When K2MnP4O12 in Cc is calculated with r2SCAN+U, the total magnetic moment per atom is 0.0 μ_B/atom.

When Na<sub>2</sub>YF<sub>6</sub> in P-62m, no. 189 is calculated with r2SCAN, the total magnetic moment per atom is 0.1 μ_B/atom.

We ran r2SCAN+U on MnNpO<sub>4</sub> in Cmmm, no. 65 and found that its total magnetic moment per atom is 1.0 μ_B/atom.

We ran r2SCAN+U on Ba2FeSbO6 in Fm-3m and found that its total magnetic moment per atom is 0.0 μ_B/atom.

We ran r2SCAN on FeAlGe in I4mm, no. 107 and found that its total magnetic moment per atom is 0.0 μ_B/atom.

We ran r2SCAN+rVV10 on TlCuPaTe4 in P21/m and found that its total magnetic moment per atom is 0.0 μ_B/atom.

We ran r2SCAN on CeBiNpN<sub>2</sub> in I4mm, no. 107 and found that its total magnetic moment per atom is 0.6 μ_B/atom.

When RuRhPt<sub>6</sub> in P4/mmm, no. 123 is calculated with r2SCAN, the total magnetic moment per atom is 0.0 μ_B/atom.

We ran r2SCAN on AgCu2RuF8 in P-1 and found that its total magnetic moment per atom is 0.2 μ_B/atom.

We ran r2SCAN on Mn<sub>2</sub>NbGa in Fm-3m, no. 225 and found that its total magnetic moment per atom is 1.4 μ_B/atom.

When NaRu(PO<sub>4</sub>)<sub>2</sub> in R-3, no. 148 is calculated with r2SCAN, the total magnetic moment per atom is 0.0 μ_B/atom.

We ran r2SCAN on Cr<sub>5</sub>P<sub>3</sub> in P6<sub>3</sub>/mcm, no. 193 and found that its total magnetic moment per atom is 0.0 μ_B/atom.

When SrLaCrSnO<sub>6</sub> in Pc, no. 7 is calculated with r2SCAN+U, the total magnetic moment per atom is 0.3 μ_B/atom.

We ran r2SCAN+U+rVV10 on RbNpVBr<sub>6</sub> in P-31c, no. 163 and found that its total magnetic moment per atom is 0.0 μ_B/atom.

We ran r2SCAN on Y<sub>2</sub>MnInC in P4/mmm, no. 123 and found that its total magnetic moment per atom is 0.0 μ_B/atom.

We ran r2SCAN on Sc2Fe3Si in P63/mmc and found that its total magnetic moment per atom is 0.0 μ_B/atom.

We ran r2SCAN on GdPd<sub>2</sub>Si<sub>2</sub> in I4/mmm, no. 139 and found that its total magnetic moment per atom is 0.0 μ_B/atom.

When LuFe2 in P63/mmc is calculated with r2SCAN, the total magnetic moment per atom is 1.3 μ_B/atom. In the lab, LuFe2 (Fd-3m) shows a saturation moment per atom of 1 μB (upper end of the range 2.85-3.00 quoted from two earlier measurements).

When La2Fe2O7 in Fd-3m is calculated with r2SCAN+U, the total magnetic moment per atom is 0.7 μ_B/atom.

When RbCeScCl<sub>6</sub> in C2/c, no. 15 is calculated with r2SCAN+U, the total magnetic moment per atom is 0.2 μ_B/atom.

We ran r2SCAN+U on CoMnAlO4 in P4122 and found that its total magnetic moment per atom is 0.0 μ_B/atom.

When iron monostannide (FeSn) in Pmma, no. 51 is calculated with r2SCAN, the total magnetic moment per atom is 1.3 μ_B/atom.

We ran r2SCAN+U on Ag<sub>3</sub>MnO<sub>4</sub> in C2/c, no. 15 and found that its total magnetic moment per atom is 0.2 μ_B/atom.

We ran r2SCAN+U on Sr3Mn2O5Cl2 in I4/mmm and found that its total magnetic moment per atom is 0.7 μ_B/atom.